Computed values

Compound  Symmetry  Method  Result  measured
Cs2SnSe3  Cmcm  DFT (PBEsol)  volume per atom 37 Å^3/atom  Cs2SnSe3 (C2/m): volume 41.20 Å³/atom (diffraction)
In3PSb2  P3m1  PET-OMat-S (machine-learned potential)  lowest ω_opt(Γ) (< 0 if imaginary) 27.01 1/cm  -